At the DFT-PBEsol level, Sc5Se4S (I4/m) shows a bulk modulus of 91 GPa. At the r2SCAN, intrinsic part, bands filled at 300 K level, FeSi-type ZrSb shows a spin Hall conductivity in r2SCAN with the spin along its own flow of 96 ħ/e S/cm and a spin Hall conductivity in r2SCAN of -287 ħ/e S/cm. At the DFT-HSE06 level, K2ZnS2 (#72) shows a net moment of 0.0 μB/atom. At the linear response in r2SCAN level, Nb3BeC (#63) shows an electron-phonon coupling λ of 0.36. At the Boltzmann equation in r2SCAN+U level, BiMg2MnO6 (#1) shows a share of the lattice thermal conductivity that is tunnelling between modes at 300 K by the Boltzmann equation in r2SCAN+U of 4.00 % and a mean width of the phonons, as a share of their frequency, in r2SCAN+U at 300 K of 1.4 %. At the G₀W₀@r2SCAN (with r2SCAN's spin-orbit coupling added) level, RbNbO3 (#99) shows a theoretical least direct gap by G0W0 with spin-orbit coupling of 4.43 eV and a theoretical excess of the least direct gap over the band gap by G0W0 with spin-orbit coupling of 1.00 eV. According to isotropic Eliashberg theory in r2SCAN, Zr2ZnC (#63) has a superconducting temperature by isotropic Eliashberg theory of 0.0 K. At the DFT-r2SCAN level, Ti4AlCO2 (P63/mmc) shows a theoretical band gap of 0.0 eV. According to phonons alone in r2SCAN, at 300 K, Ba5Mg4Zn4 (#87) has a mean free path of electrons at 300 K in r2SCAN, with any correction for spin-orbit coupling of 2.1 nm and a phonon-limited resistivity at 300 K in r2SCAN, with any correction for spin-orbit coupling of 154.95 μΩ cm. At the DFT-HSE06 level, Au2GeO3 (#36) (temperature: 300) shows a lattice thermal conductivity in its best direction at 300 K by the Boltzmann equation in HSE06 of 5.38 W/(m K), a mean lattice thermal conductivity with one isotope of each element at 300 K by the Boltzmann equation in HSE06 of 4.84 W/(m K), a share of the heat-carrying phonons' scattering that is by four-phonon collisions at 300 K by the Boltzmann equation in HSE06 of 14.6 %, a free path beyond which half of the heat is carried at 300 K by the Boltzmann equation in HSE06 of 22.6 nm, a lattice thermal conductivity along a at 300 K by the Boltzmann equation in HSE06 of 5.38 W/(m K) and a lattice thermal conductivity along b at 300 K by the Boltzmann equation in HSE06 of 4.57 W/(m K). As measured, RbY(SeO3)2 (Pnma) has a volume of 17.33 Å³/atom (298 K, diffraction). At the DFT-r2SCAN level, RbY(SeO3)2 (Pnma) shows a volume of 18 Å³/atom. According to r2SCAN+rVV10, Rh3Te8 (#148) has a density of 8.19 g/cm³, an energy above competing phases of -19 meV/atom, a cohesive energy of 3.82 eV/atom and a states at Fermi level of 0.30 per eV per atom. According to r2SCAN+rVV10, La2Pd2O7 (#227) has a volume of 13 Å³/atom. When Nd2NiO4 (low-temperature tetragonal (LTT) Ruddlesden-Popper, P42/ncm) is measured, the ordered moment is 3.2 μB (powder, for Nd, 1.5 K, earlier experiment). According to r2SCAN+U, Nd2NiO4 (Cmce) (remark: 4f moments left out) has a largest atomic moment of 1.61 μB, a magnetisation of 0.00 T and a lead of parallel spins over the best other order of -120 meV per magnetic atom. At the DFT-r2SCAN level, NaLa5Te8 (#82) shows a density of 6.27 g/cm³, an energy above competing phases of 4 meV/atom and a cohesive energy of 4.60 eV/atom. According to r2SCAN+rVV10, Zn4TeS3 (R3m) has a lattice thermal conductivity along a at 300 K by the Boltzmann equation in r2SCAN of 12.79 W/(m K), a lattice thermal conductivity along b at 300 K by the Boltzmann equation in r2SCAN of 12.79 W/(m K), a lattice thermal conductivity along c at 300 K by the Boltzmann equation in r2SCAN of 8.93 W/(m K), a free path beyond which half of the heat is carried at 300 K by the Boltzmann equation in r2SCAN of 158.4 nm, a mean lattice thermal conductivity with one isotope of each element at 300 K by the Boltzmann equation in r2SCAN of 12.02 W/(m K) and a share of the heat-carrying phonons' scattering that is by four-phonon collisions at 300 K by the Boltzmann equation in r2SCAN of 15.0 %. According to DFT-r2SCAN, Mg2ZnS3(010) surface (#9) has a surface energy of 0.6 J/m2. Experiment gives GeS2 (Fdd2) a refractive index of 2.3 (orthorhombic, single crystal, greatest principal value, yellow light). At the r2SCAN with independent particles and HSE06's gap, at long wavelengths level, low-temperature GeS2 (#43) (gap: HSE06, wavelength: 589, thickness: 500) shows a long-wave refractive index by independent particles of 2.28 and a long-wave birefringence by independent particles of 0.048. At the r2SCAN, from the Fermi surface level, Ti3Bi2 (R-3m) shows a mean plasma frequency of 1.91 eV. According to Boltzmann equation in r2SCAN, PrLuO3 (Pnma) has a share of the lattice thermal conductivity that is tunnelling between modes at 300 K by the Boltzmann equation in r2SCAN of 18.05 %, a ratio of the best direction's lattice thermal conductivity to the worst's at 300 K by the Boltzmann equation in r2SCAN of 1.10, a lattice thermal conductivity in its worst direction at 300 K by the Boltzmann equation in r2SCAN of 2.49 W/(m K), a mean width of the phonons, as a share of their frequency, at 300 K by the Boltzmann equation in r2SCAN of 4.82 %, a mean lattice thermal conductivity at 300 K by the Boltzmann equation in r2SCAN of 2.65 W/(m K) and a mean lattice thermal conductivity in r2SCAN at 300 K in grains of 20 nm of 1.45 W/(m K). At the DFT-HSE06 level, Y6MoO12 (#148) shows an energy of formation of -3.4 eV/atom. According to DFT-r2SCAN, BaMg5Al2 (#71) has an energy of formation of -0.1 eV/atom. According to DFT-r2SCAN, Ti3B4 (#71) has an energy of formation of -1.0 eV/atom. According to r2SCAN+U, Li4Ni(PO4)2 (P21/c) has a shear modulus of 29 GPa and a Young's modulus of 72 GPa. According to a Pourbaix diagram (r2SCAN, with tabulated energies of ions and oxides), NdMgGa (#189) (pH: 7) has a driving force to decompose in water at pH 7 and 1.23 V of 6.65 eV per atom, a share of its atoms other than O and H that dissolve or leave as gas at pH 7 and 1.23 V of 67 % and a volume of the solids with oxygen that it turns into at pH 7 and 1.23 V, over its own of 0.4. According to DFT-r2SCAN, Th5Ge4S (#87) has a density of 8.96 g/cm³, an energy above competing phases of 1 meV/atom, a cohesive energy of 5.99 eV/atom and a states at Fermi level of 0.43 per eV per atom. At the DFT-r2SCAN level, spinel NiCo2S4 shows a net moment of 0.0 μB/atom. According to DFT-r2SCAN, Mn12Ge5 (#155) has an energy of formation of -0.1 eV/atom. According to r2SCAN+rVV10, ordered Hf0.5Zr0.5O2(11-1) surface (#14) has an ionization energy of 7.2 eV. At the r2SCAN+rVV10 level, CaPdBi (Pnma) shows a redness a* less yellowness b* of 2.0. At the r2SCAN, from the optical spectrum level, La3B2N4 (#71) shows a plasma energy of the free electrons of 2.46 eV. According to DFT-HSE06, MgZrO3 (#148) (temperature: 300) has a lattice thermal conductivity along c at 300 K by the Boltzmann equation in HSE06 of 8.45 W/(m K).